Q: What does HSE06+D3 give for rhombohedral Bi₂Se₃?
A: The volume is 29 Å³ per atom.
Measurements on Bi2Se3 (R-3m) find a volume of 28.38 Å³/atom (diffraction).